Computed values

crystal	space group	system	theory	remark	atomic volume [Å³/atom]	observed
C7H8N4S	P21	at 1 GPa	r²SCAN+D3(BJ)	-	9.3	C7H8N4S (P21) at ambient pressure: volume = 10.49 Å³/atom (296 K, diffraction)
Rb3RhH6	Fm-3m	at 3 GPa	PBEsol	-	14.5	-
Ca3In4O9	R32	-	PBEsol	-	13.8	-
Pb3MgSe4	R-3m	-	r2SCAN	-	27.2	-
Sc4PdCo3	R-3m	-	SG4	-	15.4	-
Ga2Al4Sb5P	P3m1	-	LDA	-	26.7	-
cubic perovskite BaNbO3	Pm-3m	-	vdW-DF-cx	-	13.7	volume = 13.18 Å³/atom (diffraction)
CsNa2TaSe3O	Cm	at 1 GPa	HSE06	-	28.1	-
C14H12Cl6Si2	P-1	-	PET-OMat-S+D3(BJ) (machine-learned potential)	-	13.3	volume = 13.78 Å³/atom (293 K, diffraction)
Ga4Al3N7	R3m	-	HSE06	-	8.8	-
La2Pt2Pd4B	I4/mmm	+2% biaxial strain in the (001) plane	r2SCAN	-	17.8	-
VTe2	P63mc	at 1 GPa	r²SCAN+rVV10	doubtful	25.6	VTe2 (C2/m) at ambient pressure: volume = 24.47 Å³/atom (diffraction)
Ba2MnB2O6	C2/m	spins alternating (001) planes	MS1	-	13.2	-
NbW3Se8	Pmm2	-	GFN1-xTB (tight binding)	-	18.5	-
LiMoPO	Pmma	+1.2% biaxial strain in the (100) plane	OFR2	-	14.4	-
Mn5Fe4Pd	P4/mmm	-	optPBE-vdW	-	12.0	-